Benchmark for B19 WIr (Pmma)

### Volume
| source | value | notes |
|---|---|---|
| hybrid DFT (HSE06) | 14.72 Å³/atom | calculated |
| BEEF-vdW | 15.24 Å³/atom | calculated |
| DFT (LDA) | 14.49 Å³/atom | calculated |
| DFT (r2SCAN) | 14.87 Å³/atom | calculated |
| vdW-DF2 | 16.26 Å³/atom | calculated |
| PET-OMAD-S (machine-learned potential) | 14.72 Å³/atom | calculated |
| CHGNet 0.3.0 (machine-learned potential) | 15.24 Å³/atom | calculated |
| AM05 | 14.55 Å³/atom | calculated |
| SevenNet-0 (machine-learned potential) | 15.21 Å³/atom | calculated |
| vdW-DF3-opt1 | 14.86 Å³/atom | calculated |
| HSE12+SOC | 14.68 Å³/atom | calculated |
| DFT-PBEsol | 14.71 Å³/atom | calculated |
| DFT-PBE | 15.15 Å³/atom | calculated |
| r²SCAN+D3(BJ) | 14.72 Å³/atom | calculated |
| expt. | 14.78 Å³/atom | diffraction |